GeVO(PO$_4$) (Pna2$_1$), (010) surface plane / r²SCAN / surface energy per unit area: 0.5 J/m^2
Ba$_2$CuIrO$_6$(101) surface (I4/m) / r²SCAN / surface energy per unit area: 0.7 J/m^2
Cu3Au-type TiIr$_3$(110) surface / r²SCAN / WF: 4.6 eV
HfNb$_6$Mo$_2$(223) surface (C2/m) / r²SCAN / WF: 3.8 eV
Tl$_3$VSe$_2$S$_2$ (Fmm2) / r²SCAN+rVV10 / bulk elastic modulus: 29 GPa
ordered Mg$_{0.5}$Cd$_{0.5}$Br$_2$(201) surface (C2/m) / r²SCAN / surface energy per unit area: 0.1 J/m^2
CuGe$_{64}$ (R-3m) / GGA-PBEsol / G: 41 GPa / elastic modulus (E): 101 GPa
Zr$_3$Te$_2$S$_4$ (P-3m1) / r²SCAN / G: 17 GPa / elastic modulus (E): 41 GPa
BiIn$_2$Te$_3$(103) surface (Immm) / r²SCAN+rVV10 / surface energy per unit area: 0.4 J/m^2
betaII-dilithium manganese silicate, V$_{O}^{0}$ defect / r²SCAN+U / net moment change per monovacancy (ΔM$_{vac}$): 0.00 μB
SrRhGa$_6$ (P4/mmm) / r²SCAN (remark: +0.60 eV on another face) / r2SCAN adsorption energy of O relative to that of CO: 0.377 eV
Pt$_{31}$AuS$_{32}$ (Immm) / r²SCAN / largest atomic magnetic moment: 0.21 μB / μ_0M_s: 0.00 T / lowest energy among non-FM spin configurations, referenced to FM: -15 meV per magnetic atom
BaSb2Se4 (P21/c) / r²SCAN / mass density: 5.40 g/cm^3 / formation energy ΔE$_{cp}$ relative to the most competing phases: -16 meV/atom / cohesive energy (E$_{coh}$): 3.40 eV/atom
V$_3$C(131) surface (Cmcm) / r²SCAN / surface energy per unit area: 3.0 J/m^2
Rh$_3$SnBi$_2$ (Cmcm) / r²SCAN / bulk elastic modulus: 134 GPa
half-Heusler VFeSb / r²SCAN / mean E$_{vac}$ for a set of vacancies: 1.69 eV
K$_3$VSe$_4$ (I-42m) / r²SCAN / interband spacing to the next-higher band at the electron band edge: 0.03 eV / minimum splitting between the top two valence bands near the VBM: 0.00 eV / hole effective mass in the lightest direction: 12.03 mₑ / highest hole effective mass in any crystal direction: 17.76 mₑ / splitting between the spin-up and spin-down valence band maxima: 0.00 eV / splitting between the top two valence bands at the VBM: 0.01 eV
Mg16Nb31VO96 (P1) / r²SCAN / net spin moment: 0.0 μB per atom
Gd$_4$Te$_7$ (P2) / r²SCAN / largest atomic magnetic moment: 7.06 μB / μ_0M_s: 0.00 T / lowest energy among non-FM spin configurations, referenced to FM: -3 meV per magnetic atom
Ta4BeGe (P4/mcc) / r²SCAN / mass density: 14.19 g/cm^3 / formation energy ΔE$_{cp}$ relative to the most competing phases: 18 meV/atom / cohesive energy (E$_{coh}$): 6.93 eV/atom / density of states at the Fermi energy: 0.50 per eV per atom
rhombohedral elemental bismuth / r²SCAN+D4 / heat of formation: 0.0 eV/atom
LiSi$_2$N$_3$ (Cmc2$_1$) / r²SCAN / net spin moment: 0.0 μB per atom
CuAu-ordered CuInTe2 (P-4m2) / HSE06 / computed minimum direct energy gap: 0.87 eV / computed band gap with SOC: 0.63 eV [experiment: CuInTe2 (chalcopyrite, I-42d): band gap = 0.95 eV (298 K); CuInTe2 (I-42d): band gap = 1.06 eV]
CsZnInSe3 (Cmcm), (110) surface / r²SCAN+rVV10 / surface energy per unit area: 0.4 J/m^2
Sc5Sb3S (P63/mcm), (11-22) surface / r²SCAN / surface energy per unit area: 0.9 J/m^2
NdSbSe(100) surface (Pnma) / r²SCAN / non-dissociative NH$_3$ adsorption energy with the r2SCAN functional: -1.01 eV
ScV$_3$O$_9$ (P2$_1$/m) / r²SCAN+rVV10 / heat of formation: -2.7 eV/atom
potassium chromite (P6$_3$/mmc) / r²SCAN+U / elongation of the Wulff shape: 1 / flatness of the Wulff polyhedron: 1.19 / area fraction of the dominant facet family in the Wulff shape: 56 % / average surface energy γ$_{avg}$ of the Wulff particle: 0.94 J/m^2 / ΔE$_f$ (5 nm particle): -2.046 eV/atom / equilibrium morphology sphericity: 0.925
ZnMoN$_2$ (P6$_3$mc) / r²SCAN / heat of formation: -0.4 eV/atom
ZrNi$_2$Al$_5$ (I4/mmm) / r²SCAN / computed E$_g$: 0.0 eV
Ca$_{26}$CrF$_{54}$ (Immm) / r²SCAN / mass density: 3.26 g/cm^3 / formation energy ΔE$_{cp}$ relative to the most competing phases: 10 meV/atom / cohesive energy (E$_{coh}$): 5.46 eV/atom
LaBi$_3$Te$_6$ (R3m) / HSE06 / computed minimum direct energy gap: 1.22 eV / computed band gap with SOC: 0.23 eV / mass density: 6.85 g/cm^3 / formation energy ΔE$_{cp}$ relative to the most competing phases: 46 meV/atom